Calculated properties

According to r²SCAN+D3(BJ), Rb₂LiAgThO₄ (Cm) (remark: doubtful) has a reciprocal of the direction-averaged inverse hole effective mass of 3.014 m0. According to DFT (PBEsol), Ag₂CdGeS₃Se (Cm) (remark: doubtful: the gap is so narrow that the bands may be inverted) has a reciprocal of the direction-averaged inverse hole effective mass of 0.163 m0. According to DFT (PBEsol), cesium silver bismuth bromide (Cs₂AgBiBr₆) (Fm3̄m) (pressurized to 2 GPa) has a reciprocal of the direction-averaged inverse hole effective mass of 0.308 m0, a G_H of 12.29 GPa, a Hill-averaged Young's modulus of 33.21 GPa, an elastic stiffness c11 of 67.52 GPa and an elastic stiffness c12 of 22.18 GPa. When Cs2AgBiBr6 (Fm-3m) at ambient pressure is measured, the Young's modulus is 22.6 GPa, the C11 is 44.52 GPa (single crystal, inelastic X-ray scattering) and the C12 is 19.4 GPa (single crystal, 293 K, Brillouin light scattering). According to HSE06 hybrid DFT, cesium gallium chloride (Cs₂GaCl₅) (I4mm) (remark: doubtful) has a reciprocal of the direction-averaged inverse hole effective mass of 2.882 m0. At the r²SCAN+D3(BJ) level, Rb₂TeO₂F₄ (I4/m) (remark: doubtful) shows a reciprocal of the direction-averaged inverse hole effective mass of 5.274 m0. At the MGGAC level, sodium silver chloride (NaAgCl₂) (P4̄m2) (remark: doubtful) shows a reciprocal of the direction-averaged inverse hole effective mass of 2.353 m0. At the r2SCAN meta-GGA level, Cu₂InBSe₄ (I4̄) shows a reciprocal of the direction-averaged inverse hole effective mass of 0.315 m0. At the HSE06 hybrid DFT level, NaCaBN2 (I-4m2) (remark: doubtful) shows a reciprocal of the direction-averaged inverse hole effective mass of 3.119 m0. According to DFT-LDA, thallium cadmium bismuth chloride (TlCdBiCl₆) (P312) (remark: doubtful) has a reciprocal of the direction-averaged inverse hole effective mass of 1.005 m0. At the DFT (PBEsol) level, yttrium indium sulfide (YInS₂) (R3̄m) shows a reciprocal of the direction-averaged inverse hole effective mass of 0.271 m0, a G_H of 27.48 GPa, a Hill-averaged Young's modulus of 69.25 GPa, an elastic stiffness c11 of 85.94 GPa and an elastic stiffness c12 of 23.12 GPa. According to DFT (PBEsol), HfAuAl intermetallic (F4̄3m) (remark: doubtful) has a reciprocal of the direction-averaged inverse hole effective mass of 1.086 m0. At the rev-vdW-DF2 level, W₂S₃Te (Pm) shows a reciprocal of the direction-averaged inverse hole effective mass of 0.907 m0.